crystal  symmetry  case  method  remark  result  observed
CoPtNiSi3  No. 160  -  PET-OMat-S (machine-learned potential)  -  lowest optical phonon at the zone centre (negative if imaginary) 90.78 cm⁻¹  -
barium trisulfide  No. 113  -  r²SCAN  -  static dielectric constant 11.7  -
H4SnP2F2  No. 12  -  r2SCAN+D3(BJ)  -  volume 14.3 Å³ per atom  -
AuInAt4  No. 82  -  r²SCAN  -  density 7.100 g/cm³; mean distance to the nearest neighbour 2.860 Å; lattice constant a 6.557 Å; lattice constant c 12.53 Å; mean distance from the Au site to its 4 nearest neighbours 2.881 Å  -
Zr4IrGa  No. 97  -  HSE  -  volume 19.9 Å³ per atom  -
In7P2As2Sb3  No. 160  -1.2% axial strain in the [0001] direction  HSE  -  volume 30.2 Å³ per atom  -
Nb3CuN  Pm-3m  -  GGA-PBEsol  -  bulk modulus 223 GPa  -
orthorhombic iron disulfide  -  under 8 GPa pressure  PET-OMAD-S (machine-learned potential)  -  bulk modulus 187 GPa  FeS2 (Pnnm): bulk modulus 146.5 GPa (powder, high-pressure X-ray diffraction)
W2MoPt  No. 123  -  MS2  doubtful  mean Fermi velocity 5.936 10⁵ m/s  -
Rb3SbTe3  No. 160  -  DFT-LDA  -  hole mass (harmonic mean over directions) 0.801 m_e  -
YGaCO  No. 186  -  HSE  -  mean electron effective mass 0.58 electron masses  -
Mo2SnS6  No. 164  keeping the Hf2SnS6 lattice  r2SCAN+rVV10  -  mean distance to the nearest neighbour 2.510 Å; mean distance from the Mo site to its 6 nearest neighbours 2.482 Å  -